Computed values

We ran WC on LaSH (P6̄m2) (P = 9 GPa) and found that its calculated band gap Eg is 1.82 eV.
We ran GGA-PBEsol on Ag₂CoAu₉ (C2/m) and found that its total magnetic moment per atom is 0.15 μ_B/atom.
We ran EV93 on Ge₂SeTe (Cm) (+3% biaxial strain parallel to (001)) and found that its calculated minimum vertical band gap is 0.832 eV.
We ran r²SCAN on KHBr2 (I4/mcm) and found that its electron effective mass m* is 0.36 m₀.
When CsUAuTe3 (Cmcm) (+1.2% biaxial strain in the (010) plane) is calculated with PBEsol+SOC, the total magnetic moment per atom is 0.28 μ_B/atom.
When BiNi₈CuSn₂ (P3m1) is calculated with r2SCAN+rVV10, the formation enthalpy is 0.03 eV atom⁻¹.
When Mg2LaTaO6 (R-3) is calculated with LDA, the calculated minimum vertical band gap is 4.242 eV.
When Cs₂S₅ (C2/m) is calculated with r²SCAN, the mean atomic volume is 30.2 Å³ per atom. Measurements on Cs2S5 (P212121) find a volume of 31.99 Å³/atom (diffraction).
We ran r²SCAN on HfIr (P4/mmm) and found that its D_calc is 17.90 g/cc, its average nearest-neighbor distance is 2.833 Å, its a is 3.080 Å, its c is 3.625 Å and its average distance from the Hf site to its 12 nearest neighbors is 2.916 Å.
We ran mBJ on Ag2InGaO4 (P312) (remark: doubtful) and found that its harmonic mean of the directional hole effective masses is 1.354 m₀.
When IrNi₃Cu₃ (I4mm) is calculated with GGA-PBEsol, the spin polarisation of the electronic states near the Fermi level is -45.85 %.
We ran r²SCAN on Mg2CdZnO4 (P3m1) and found that its electron effective mass m* is 0.31 m₀.
When SnSb2Te4 (R-3m) is calculated with r2SCAN+rVV10, the a is 4.340 Å, the c is 42.08 Å, the D_calc is 6.335 g/cc, the average nearest-neighbor distance is 3.062 Å, the min. Sn–1NN distance is 3.136 Å and the longest Sn–X distance (X = first-shell neighbor) is 3.136 Å. Experimentally, it has a = 4.296, c = 41.542 Å (powder X-ray diffraction at room temperature) and a density of 6.493 g/cm³ (trigonal, calculated from lattice parameters).
When Cd₂GeSiN₄ (I4̄2m) (+3% biaxial strain parallel to (001)) is calculated with mBJ, the calculated minimum vertical band gap is 1.488 eV.
We ran HSE on Li₅HCl₄ (I4/mmm) and found that its calculated minimum vertical band gap is 5.894 eV.
When HfTi₂VO₈ (C222) is calculated with LDA, the total magnetic moment per atom is 0.08 μ_B/atom.
We ran r²SCAN on Al₃InP₄S₁₂Se₄ (P1) and found that its onset of the high-absorption region (α ≥ 10/μm) is 3.405 eV, its R at 589 nm is 19.09 %, its index of refraction n for 589 nm light is 2.551, its extinction coefficient κ (λ = 589 nm) is 0.000, its index of refraction n for 193 nm light is 2.257 and its extinction coefficient κ (λ = 193 nm) is 1.494.
When Fe5Pt4Co (P4/mmm) is calculated with EAM (force field), the polycrystalline shear modulus in the Voigt-Reuss-Hill approximation is 49.38 GPa, the E_Hill is 136.5 GPa, the C11 is 298.6 GPa, the C12 is 143.4 GPa, the C13 is 185.8 GPa and the C33 is 184.9 GPa.
When Cs₂NaIrO₆ (Fm3̄m) is calculated with SOGGA11-X, the mean atomic volume is 16.6 Å³ per atom.
When Pt₆FeIr (P3̄m1) is calculated with MACE-MPA-0 (machine-learned potential), the bulk modulus B0 is 244 GPa.
We ran GGA-PBEsol on Ti₄Pt₇Ge₆ (Im3̄m) (P = 2.5 GPa) and found that its mean atomic volume is 15.5 Å³ per atom.
We ran PET-MAD-S 1.6 (machine-learned potential) on Si₂CP₄ (Aea2) (+5.4% [010]/[100] shear strain) and found that its energy relative to the unstrained structure is 0.344 meV/atom and its shearing stress is 0.181 GPa.
We ran GGA-PBEsol on Zn₅SnS₅Se (Pm) and found that its mean atomic volume is 21.3 Å³ per atom.
We ran LDA on Nb₃Si₂ (P4/mbm) (-2% biaxial strain parallel to (110)) and found that its near-Fermi-level density of states (DOS, window half-width ≈ 0.2 eV) is 0.707 states/eV per atom.
We ran r²SCAN on La₄GeAsSe₂ (Imma) (Imma-ordered, unlike-pair fraction 46%) and found that its D_calc is 6.038 g/cc, its average nearest-neighbor distance is 3.066 Å, its a is 8.746 Å, its b lattice parameter is 8.754 Å and its c is 12.37 Å.
We ran r²SCAN on ScPt₂Cd (P4/mmm) and found that its a is 3.425 Å, its c is 5.927 Å, its D_calc is 13.07 g/cc, its average nearest-neighbor distance is 2.833 Å, its min. Pt–1NN distance is 2.827 Å and its longest Pt–X distance (X = first-shell neighbor) is 3.010 Å.
When BaSrAgSb (F4̄3m) is calculated with HSE, the mean atomic volume is 34.1 Å³ per atom.
We ran r²SCAN on NaLi2IrH6 (P-3m1) and found that its mean atomic volume is 11.6 Å³ per atom.
When H₆SeSBr₂ (R3m) (-0.5% biaxial strain parallel to (0001)) is calculated with HSE06+D3, the electron effective mass m* is 0.36 m₀.
When C₆H₄ClNO (P2₁) is calculated with GW (G0W0 from r2SCAN), the calculated minimum vertical band gap is 2.206 eV.
We ran r²SCAN on In₅GaTe₈ (I4̄) (ε_[001] = -3%, uniaxial) and found that its a is 10.26 Å, its c is 8.738 Å, its D_calc is 6.005 g/cc, its average nearest-neighbor distance is 2.818 Å, its min. In–1NN distance is 2.836 Å and its longest In–X distance (X = first-shell neighbor) is 3.200 Å.
When fcc Fe (uniaxially strained by -1.5% along [110], zero transverse strain) is calculated with MEAM (force field), the energy relative to the unstrained structure is -1.089 meV/atom and the stress along the uniaxial loading direction (positive for tension) is 4.529 GPa.